[PET-MAD-S 1.6 (machine-learned potential)] AlGa3In2P6 (space group P-4m2, tetragonal): volume = 22.0 Å³ per atom
[LDA] Ni3Ta (space group Pm-3n, cubic): volume = 11.8 Å³ per atom [experiment: Ni3Ta (Pmmn): volume = 12.34 Å³/atom (diffraction)]
[LDA] MoW2NbC4 (space group Cmm2, orthorhombic): volume = 10.4 Å³ per atom
[MACE-MPA-0 (machine-learned potential)] Pd4AlGa3 (space group Im-3m): volume = 14.8 Å³ per atom
[MS-PBEl] Ga2Ti2La (space group I4/mmm, tetragonal): volume = 21.4 Å³ per atom
[PBEsol] InB3Sb2As2 (space group Amm2, orthorhombic), -3% isotropic strain within the (001) plane: volume = 18.3 Å³ per atom
[PBEsol] GaIn4PAs4 (space group Imm2, orthorhombic), uniaxial strain ε = -1.6% along [010]: volume = 26.3 Å³ per atom
[r2SCAN+SOC] AuHf5 (space group Cmmm, orthorhombic): volume = 21.0 Å³ per atom
[LDA] NiCuTe (space group F-43m): volume = 16.0 Å³ per atom
[PET-OMAD-S (machine-learned potential)] In3Se2 (space group C2/m, monoclinic): volume = 25.7 Å³ per atom
[HSE06] Hg2CuBS4 (space group I-4, tetragonal): volume = 19.3 Å³ per atom
[PBEsol] In2GaAl2P5 (space group R3m): volume = 22.3 Å³ per atom